[DFT-PBEsol] MgSc3B8 [#191]: density of states within about 0.4 eV of the Fermi level = 0.291 states/eV per atom, shear modulus (Hill average) = 182.0 GPa, Young's modulus (Hill average) = 413.0 GPa, elastic constant C11 = 491.7 GPa, elastic constant C13 = 62.25 GPa, elastic constant C33 = 366.1 GPa
[DFT-PBE] NiH [Fm-3m]: density of states within about 0.4 eV of the Fermi level = 0.516 states/eV per atom
[r2SCAN+SOC] ullmannite-type PdSbS [#198]: density of states within about 0.4 eV of the Fermi level = 0.386 states/eV per atom
[DFT-PBEsol] gamma-TiAl [P4/mmm], 1 + 1 superlattice: density of states within about 0.4 eV of the Fermi level = 0.876 states/eV per atom, Drude plasma energy (mean over directions) = 4.936 eV, Drude plasma energy (in the basal plane) = 5.100 eV, Drude plasma energy (along c) = 4.590 eV, resistivity times mean free path, ρλ (mean over directions) = 8.595 10⁻¹⁶ Ω m², resistivity times mean free path, ρλ (in the basal plane) = 8.025 10⁻¹⁶ Ω m²
[DFT-r2SCAN] 9R Li: density of states within about 0.4 eV of the Fermi level = 0.442 states/eV per atom, energy relative to the bcc structure = 2.20 meV/atom
[optB88-vdW] rock-salt TiN [Fm-3m]: density of states within about 0.4 eV of the Fermi level = 0.435 states/eV per atom, Drude plasma energy (mean over directions) = 7.564 eV, resistivity times mean free path, ρλ (mean over directions) = 6.068 10⁻¹⁶ Ω m² [experiment: plasma energy 7 eV]
[DFT-r2SCAN] TaW [Pm-3m]: density of states within about 0.4 eV of the Fermi level = 0.749 states/eV per atom, energy of mixing from W and Ta in the Im-3m structure = -97.30 meV/atom
[BLYP] NbV3 [Fm-3m]: density of states within about 0.4 eV of the Fermi level = 1.694 states/eV per atom, energy of mixing from V and Nb in the Im-3m structure = 48.13 meV/atom
[DFT-r2SCAN] hcp Hf [P63/mmc]: density of states within about 0.4 eV of the Fermi level = 0.742 states/eV per atom
[DFT-PBEsol] TaNb3 [Fm-3m]: density of states within about 0.4 eV of the Fermi level = 1.332 states/eV per atom, highest zone-centre vibration of the computed cell = 211.1 cm⁻¹, energy of mixing from Nb and Ta in the Im-3m structure = -0.230 meV/atom
[DFT-PBEsol] Si4Ge3C [#215]: density of states within about 0.4 eV of the Fermi level = 0.112 states/eV per atom, energy of mixing from SiC and SiGe in the F-43m structure = 259.4 meV/atom
[DFT-PBE] Sc2AlIn5 [I4/mmm]: density of states within about 0.4 eV of the Fermi level = 0.467 states/eV per atom, energy of mixing from ScAl3 and ScIn3 in the Pm-3m structure = 37.00 meV/atom
[DFT-PBE] NbVIr6 [Fm-3m]: density of states within about 0.4 eV of the Fermi level = 0.585 states/eV per atom, shear modulus (Hill average) = 212.6 GPa, Young's modulus (Hill average) = 521.8 GPa, highest zone-centre vibration of the computed cell = 217.2 cm⁻¹, energy of mixing from NbIr3 and VIr3 in the Pm-3m structure = 17.52 meV/atom, Poisson's ratio (Hill average) = 0.227
[DFT-PBE] InSn3 [I4/mmm] (remark: doubtful: the k-mesh, or the interpolation on it, may be too coarse): density of states within about 0.4 eV of the Fermi level = 0.479 states/eV per atom
[DFT-PBE] L12 CuPd3: density of states within about 0.4 eV of the Fermi level = 0.921 states/eV per atom
[DFT-PBEsol] rock-salt ZrN: density of states within about 0.4 eV of the Fermi level = 0.321 states/eV per atom, Drude plasma energy (mean over directions) = 8.923 eV, resistivity times mean free path, ρλ (mean over directions) = 6.580 10⁻¹⁶ Ω m² [experiment: ZrN (Fm-3m): plasma energy 7.66 eV (film, 295 K, Drude-Lorentz fit to published optical spectra)]
[optB88-vdW] L12 AgPt3 [#221]: density of states within about 0.4 eV of the Fermi level = 0.924 states/eV per atom
[LAK] body-centered cubic Nb: density of states within about 0.4 eV of the Fermi level = 1.284 states/eV per atom
[PBE+D4] ordered Sr0.5Ca0.5Ga4 [#65]: density of states within about 0.4 eV of the Fermi level = 0.228 states/eV per atom
[DFT-PBEsol] B2 Mo0.5W0.5: density of states within about 0.4 eV of the Fermi level = 0.539 states/eV per atom, shear modulus (Hill average) = 142.9 GPa, Young's modulus (Hill average) = 370.8 GPa, highest zone-centre vibration of the computed cell = 242.2 cm⁻¹, energy of mixing from Mo and W in the Im-3m structure = -10.19 meV/atom, Poisson's ratio (Hill average) = 0.297
[vdW-DF] RuC2 [Pmmn] (remark: doubtful: it relaxed to a cell whose proportions differ from the given one's by over 8%): density of states within about 0.4 eV of the Fermi level = 0.656 states/eV per atom
[DFT-PBEsol] MgAgSb [#216]: density of states within about 0.4 eV of the Fermi level = 0.161 states/eV per atom, shear modulus (Hill average) = 19.59 GPa, Young's modulus (Hill average) = 53.59 GPa, elastic constant C11 = 79.42 GPa, elastic constant C12 = 61.49 GPa, elastic constant C44 = 32.83 GPa [experiment: MgAgSb (I-4c2): Young's modulus 55 GPa (polycrystal, nanostructure, indentation)]
[DFT (LDA)] ordered PtTe0.75S0.25 [#121]: density of states within about 0.4 eV of the Fermi level = 0.288 states/eV per atom
[DFT-PBEsol] fcc La [#225]: density of states within about 0.4 eV of the Fermi level = 1.648 states/eV per atom, highest zone-centre vibration of the computed cell = 102.2 cm⁻¹
[DFT-PBEsol] rock-salt HfC [Fm-3m]: density of states within about 0.4 eV of the Fermi level = 0.149 states/eV per atom, shear modulus (Hill average) = 190.1 GPa, Young's modulus (Hill average) = 457.0 GPa, elastic constant C11 = 547.9 GPa, elastic constant C12 = 109.5 GPa, elastic constant C44 = 172.8 GPa [experiment: shear modulus 186 GPa (average shear modulus), Young's modulus 464 GPa, C11 500 GPa (B1 NaCl, 298 K), C12 114 GPa (B1 NaCl, 298 K), C44 180 GPa (B1 NaCl, 298 K)]
[DFT (LDA)] AlB2-type MgB2 [P6/mmm]: density of states within about 0.4 eV of the Fermi level = 0.224 states/eV per atom, shear modulus (Hill average) = 131.0 GPa, Young's modulus (Hill average) = 309.2 GPa, elastic constant C11 = 455.7 GPa, elastic constant C12 = 69.84 GPa, elastic constant C13 = 38.70 GPa [experiment: shear modulus 115.3 GPa (ceramic, resonant ultrasound spectroscopy), Young's modulus 273.5 GPa (ceramic, resonant ultrasound spectroscopy)]
[DFT (LDA)] AlB2-type HfB2 [#191]: density of states within about 0.4 eV of the Fermi level = 0.089 states/eV per atom
[DFT (LDA)] BH3 [#221]: density of states within about 0.4 eV of the Fermi level = 0.087 states/eV per atom
[DFT-PBEsol] ZrTiN2 [P4/mmm]: density of states within about 0.4 eV of the Fermi level = 0.420 states/eV per atom, shear modulus (Hill average) = 173.1 GPa, Young's modulus (Hill average) = 429.5 GPa, highest zone-centre vibration of the computed cell = 581.3 cm⁻¹, energy of mixing from TiN and ZrN in the Fm-3m structure = 82.92 meV/atom, Poisson's ratio (Hill average) = 0.241
[DFT (LDA)] HfFeSi [#62], in the unit cell of HfPdSi: density of states within about 0.4 eV of the Fermi level = 0.896 states/eV per atom
[DFT-PBE] NaTl-type LiZn [#227]: density of states within about 0.4 eV of the Fermi level = 0.304 states/eV per atom
[DFT-PBEsol] TiInN2 [P4/mmm]: density of states within about 0.4 eV of the Fermi level = 0.425 states/eV per atom, shear modulus (Hill average) = 108.0 GPa, Young's modulus (Hill average) = 277.7 GPa, highest zone-centre vibration of the computed cell = 602.6 cm⁻¹, Poisson's ratio (Hill average) = 0.285, longitudinal speed of sound in a polycrystal = 7.103 km/s